* AlTa3N4 in P6_3/mmc, hexagonal, (10-11)-oriented surface: r2SCAN surface energy 2.90 J/m2
* Mn5Si2 in P4_12_12, tetragonal, (1 1 0)-oriented surface: r2SCAN adsorption energy of whole NH3 in r2SCAN -1.00 eV
* Zr3Si2 in P63mc, no spin: r2SCAN volume 19.1 Å³/atom
* Zn4B6O12Te in I-43m, cubic: r2SCAN net moment 0.00 μB/atom
* MnP-type FeP: r2SCAN net moment 0.00 μB/atom
* Ba3(AsO4)2 in R-3m, rhombohedral: HSE06 computed band gap 6.33 eV
* YHf2WRe5 in Cmcm, orthorhombic, (0 1 0)-oriented surface: r2SCAN surface energy 2.75 J/m2
* Ag9Zr3O16 in P-4: r2SCAN volume 12.0 Å³/atom
* LaCeTiO5 in P2_1/m, monoclinic: r2SCAN (remark: the magnetic order is undecided) net moment 0.12 μB/atom
* Ag2SiSe3 in Cmc2_1, orthorhombic: r2SCAN+rVV10 volume 24.2 Å³/atom
* CoGeTe in Pbca, orthorhombic: r2SCAN bulk modulus 111 GPa
* eulytite-type Bi4Ge3O12: r2SCAN+rVV10 volume 15.1 Å³/atom; vs observed: volume 15.22 Å³/atom (diffraction)
* Sr3Pt2 in R-3, (10-10) surface: r2SCAN surface energy 0.65 J/m2
* Cs6RhPd23Te12 in Immm, orthorhombic: r2SCAN (remark: the magnetic order is undecided) largest atomic moment 0.31 μB, magnetisation 0.02 T, size of the spin polarisation at Fermi level 6 %, lead of parallel spins over the best other order 1 meV per magnetic atom
* half-Heusler ScPtSb, (1 1 1)-oriented surface: r2SCAN+rVV10 (remark: may be polar) surface energy 1.74 J/m2
* NaLiS in Pnma, orthorhombic: r2SCAN density 2.02 g/cm³, energy above competing phases -7 meV/atom, cohesive energy 3.27 eV/atom
* BaTa2Se4 in Pbcm, carriers: electrons: HSE06 least vertical distance from the electrons' band to the next, near its edge, in HSE06, up to 5 eV 0.00 eV
* PrRhTe in F-43m, cubic: r2SCAN+rVV10 (remark: 4f moments left out) net moment 0.00 μB/atom
* V4GaC3 in P6_3/mmc, hexagonal: r2SCAN density 6.22 g/cm³, energy above competing phases 0 meV/atom, cohesive energy 6.15 eV/atom, states at Fermi level 0.36 per eV per atom
* Ta3B2C2 in P-6m2, hexagonal: PBEsol net moment 0.00 μB/atom
* ordered CsPt2Ge1.5Si0.5 in Amm2, orthorhombic: r2SCAN net moment 0.00 μB/atom
* Li7TlCo8C32O32 in R3m, rhombohedral: r2SCAN net moment 0.00 μB/atom
* CuReO4 in Cmcm, orthorhombic, elements: metals: r2SCAN energy of the cheapest swap of two unlike atoms 4.97 eV
* LiSrMgGaSe4 in I-4, tetragonal, As_Se: the study of a defect (r2SCAN, against HSE06's band edges) defect's formation energy in mid-gap, under the growth that favours it 1.39 eV
* SrLaSbS4 in Pnma, orthorhombic: r2SCAN+rVV10 net moment 0.00 μB/atom
* CsCl-type LiPb: r2SCAN energy of formation -0.32 eV/atom; vs observed: formation enthalpy -61.2 kJ/mol (β-brass type, 298 K)
* Y3InN in Pm-3m, cubic, (1 1 0)-oriented surface: r2SCAN work function 2.71 eV
* BaMg3Al2Si2O10F2 in P-1: r2SCAN density 3.53 g/cm³, energy above competing phases -27 meV/atom, cohesive energy 6.04 eV/atom
* FeNi2Rh in P4/mmm, (111) surface: r2SCAN surface energy 2.18 J/m2
* Sr3Pt2O7 in Cmc2_1, orthorhombic: HSE06 computed least direct gap 1.86 eV, computed band gap with spin-orbit coupling 1.76 eV
* TiPd3 in I4/mmm, tetragonal: r2SCAN shear modulus 73 GPa, Young's modulus 194 GPa
* Li2HgS2 in C2/m, monoclinic: r2SCAN+rVV10 energy of formation -0.98 eV/atom